[DFT-r2SCAN] TiAu2, thin film exposing the (001) face, approximately 13 Å thick, with Hg on the outermost Au sites: electron work function = 4.47 eV
[DFT-HSE06] elemental silicon(110) surface, 11.5-Å-thick slab passivated with hydrogen: calculated electronic band gap = 1.62 eV; vs experimental value: bulk Si (diamond cubic, Fd-3m): band gap = 1.1 eV
[DFT-PBE] hexagonal Mg3Au(0001) surface (P63/mmc, no. 194), thickness t = 17.0 Å (remark: doubtful): density of states N(E) averaged over approximately EF ± 0.2 eV = 0.348 states/eV per atom
[LDA (VWN)] ZrTe2 (P-3m1), sheet, 3 layers: density of states N(E) averaged over approximately EF ± 0.2 eV = 0.335 states/eV per atom
[MS2] CuGaI4 (C2/m), sheet, 3 layers: electron work function = 5.08 eV
[DFT-PBE] CsCl-type CsH (Pm-3m), (110) surface, 21.8 Å film: film thickness (nucleus to nucleus) = 19.03 Å, minimum nearest-neighbour distance = 3.190 Å
[DFT-r2SCAN] CsRb3H4 (Pm-3m), neutral Rb vacancy, 32-atom cell (remark: doubtful: the moment doesn't fit the electron count, so bands are partly filled on this k-mesh): total magnetic moment per cell = 0.733 Bohr magnetons, maximum local spin moment = 0.110 Bohr magnetons
[DFT-PBE] manganese monophosphide, thin film exposing the (100) face, roughly 8 angstroms thick: electron work function = 4.81 eV
[DFT-r2SCAN] CdO (F-43m), (110) surface, 9.0 Å film: E_vac − E_CBM = 5.09 eV
[DFT-r2SCAN] rhombohedral aluminum(III) oxide(11-20) surface (R3m, no. 160), thickness t = 10.6 Å: E_vac − E_CBM = 3.06 eV; vs experimental value: Al2O3 (amorphous): electron affinity = 3 eV
[DFT (LDA)] trigonal TiSnSSe3 (P3m1, no. 156), neutral Se-on-S antisite (Se_S), 24 atoms per supercell, pure elements as reference (remark: doubtful: it includes the strain energy of another functional's geometry): defect formation energy = 0.39 eV
[DFT-PBE] tetragonal tin difluoride(001) surface (P41212, no. 92), thickness t = 19.3 Å: ionization potential (IP) = 5.95 eV